Simulation summary

Compound & Space group & System & experiment & Method & Result \\
\hline
ScCrTaO7 & P21 & - & - & r2SCAN+rVV10 & density 4.94 g/cm³; energy above competing phases 35 meV/atom; cohesive energy 6.39 eV/atom \\
Ir9Rh3Fe4 & #111 & - & - & r2SCAN meta-GGA & formation energy -0.1 eV per atom \\
HfRhAg3O5 & #12 & non-spin-polarized & - & r2SCAN meta-GGA & density 8.00 g/cm³; cohesive energy 4.87 eV/atom \\
Fe2AuAs & Pnma & - & - & r2SCAN+rVV10 & formation energy 0.0 eV per atom \\
Nb2Mn2Zn2O9 & #165 & - & - & a test of r2SCAN+U's magnetic order (no splitting calculated) & mean altermagnetic splitting in HSE06 0.000 eV \\
Cu5O4 & #12 & - & - & r2SCAN+U & largest atomic moment 0.63 μB; magnetisation 0.00 T; lead of parallel spins over the best other order -24 meV per magnetic atom \\
Sc3Be2O2N3 & #36 & - & - & r2SCAN meta-GGA & density 3.84 g/cm³; energy above competing phases 89 meV/atom; cohesive energy 6.38 eV/atom \\
beryllium silicate (Be2SiO4) & #122 & - & Be2SiO4 (R-3): volume = 8.85 Å³/atom (diffraction); Be2SiO4 (phenakite, R-3): formation enthalpy = -2143.1 kJ/mol, or -3.1731 eV/atom (298 K) & a learned potential, on a structure that the potential relaxed and DFT didn't & volume by a learned potential, on a structure that it relaxed and DFT didn't 8.02 Å³ per atom; formation energy by a learned potential, on a structure that it relaxed and DFT didn't -3.107 eV per atom; energy above rivals by a learned potential, on a structure that it relaxed and DFT didn't 75 meV per atom \\
Ga2Be3Co4 & #123 & - & - & r2SCAN meta-GGA & calculated band gap 0.0 eV \\
CoFeHfH3 & #5 & - & - & DFT (PBEsol) & largest atomic moment 1.33 μB; magnetisation 0.00 T; size of the spin polarisation at Fermi level 0.00 %; lead of parallel spins over the best other order -56 meV per magnetic atom \\
MoFe3O6 & #2 & - & - & r2SCAN+U & density 5.60 g/cm³; energy above competing phases 27 meV/atom \\
Rh2LiO4 & #227 & - & - & DFT (PBEsol) & largest atomic moment 0.24 μB; magnetisation 0.13 T; size of the spin polarisation at Fermi level 30 % \\